Computed values

niobium mononitride (NbN) (I41md, tetragonal) by r2SCAN => cell volume per atom 10.9 Å^3/atom; vs measured: NbN (Fm-3m): volume = 10.57 Å³/atom (diffraction)
Au9AgIn2 (P4/mmm) by PBEsol => DOS within ~0.4 eV of EF 0.322 states/eV per atom